Simulation summary

r²SCAN predicts that Ti2Sb (space group I4/mmm) has a volume of 18.9 Å³/atom. r²SCAN gives O$_7$P$_2$Si (space group P6$_3$/m) a volume of 11.6 Å³/atom. Measurements on O7P2Si (P21/c) find a volume of 10.88 Å³/atom (diffraction). GGA-PBE predicts that AlAs$_2$NaRb$_2$ (space group Ibam) has a volume of 30.0 Å³/atom. r²SCAN+rVV10 gives CaSb$_2$Zn$_2$ (space group P-3m1) a volume of 25.1 Å³/atom. Experimentally, it has a volume of 25.50 Å³/atom (diffraction).